First-principles data

Calculations on CaMgVI6 (P312) (under biaxial strain of +1% in the (0001) plane) with PBEsol+DMFT yield a largest lasting moment of a d shell in the paramagnet of 3.016 μB and a largest instantaneous moment of a d shell of 3.099 μB. With MACE-MPA-0 (machine-learned potential), we obtain for LaZr3N4 (Cmmm) a bulk modulus of 198 GPa. Measurements on unstrained Ba2ZnWO6 (Fm-3m) find a volume of 13.37 Å³/atom (diffraction). Calculations on cubic double perovskite Ba2ZnWO6 (under biaxial strain of +3.6% in the (110) plane) with PET-OMAD-S (machine-learned potential) yield a volume of 13.9 Å³ per atom. With r2SCAN, we obtain for CaCuMgSi2 (I-4m2) (at the lattice parameters of CaAgMgSi2) (remark: without LO-TO splitting) a highest zone-center phonon of 394 cm⁻¹. With PET-OMat-S (machine-learned potential), we obtain for BeCd2Se3 (Cc) a formation energy of -0.65 eV per atom. Calculations on SrZrCu2Zn2 (P-3m1) with PET-OMAD-S (machine-learned potential) yield an elastic constant C44 of 15.09 GPa, a Poisson's ratio (Hill average) of 0.313, a longitudinal speed of sound in a polycrystal of 4.002 km/s, a transverse speed of sound in a polycrystal of 2.090 km/s and an elastic Debye temperature of 259.3 K. With PET-OMat-S+D3(BJ) (machine-learned potential), we obtain for ordered Rb0.5K2.5P (P3m1) (under biaxial strain of +1.5% in the (0001) plane) a volume of 35.7 Å³ per atom. Calculations on Cd2Mg4S5O (Cm) with MACE-MPA-0 (machine-learned potential) yield a volume of 22.1 Å³ per atom.